DFT results

Within DFT-PBE, Rb2VF6 [I4/mmm] is found to have a density ρ of 3.30 g/cc, a formation energy with respect to competing phases of -34 meV per atom and an energy of cohesion of 4.49 eV per atom.
Sc2Ni3Al4Si6 [I4/mmm] was studied in DFT-PBE, where its calculated E_gap equals 0.00 eV.
Within DFT-r2SCAN, Li4GeO4 (lithium orthogermanate) [Pc] is found to have an atomic volume of 8.3 A^3/atom. Measurements on Li4GeO4 (Cmcm) find a volume of 9.60 Å³/atom (diffraction).
Lu2MnFeO6 [P21/c] was studied in r²SCAN+U, where its E_f equals -2.92 eV per atom.
LiPt2Ga [I4/mmm] was studied in DFT-r2SCAN, where its E_f equals -0.79 eV per atom.
Within DFT-HSE06, CsB3O5 (cesium triborate) [Cc] is found to have a calculated minimum direct band gap of 7.19 eV. In the lab, CsB3O5 (P212121) shows an optical gap of 7.42 eV (absorption edge).
Within DFT-r2SCAN, LuMnAsSe [Pmmn] is found to have a net magnetic moment μ of 0.00 μB per atom.
CsTaN2 [I-42d] was studied in DFT-r2SCAN, where its density ρ equals 6.66 g/cc, its formation energy with respect to competing phases equals -258 meV per atom and its energy of cohesion equals 5.68 eV per atom.
Within DFT-r2SCAN, B3P3N8 [Pm] is found to have a shear modulus G of 169 GPa and a Young's modulus of elasticity of 415 GPa.
Within DFT-r2SCAN, Au2In [Pnma] (spin polarization neglected) is found to have an atomic volume of 19.5 A^3/atom.
Ni3CoO4 [R-3m] was studied in DFT-r2SCAN, where its density ρ equals 6.80 g/cc, its formation energy with respect to competing phases equals 32 meV per atom and its energy of cohesion equals 4.90 eV per atom.
Within r²SCAN+rVV10, AgBiTe2 (silver bismuth telluride) [P63mc] is found to have an atomic volume of 32.4 A^3/atom. In the lab, AgBiTe2 (P-3m1) shows a volume of 29.89 Å³/atom (diffraction).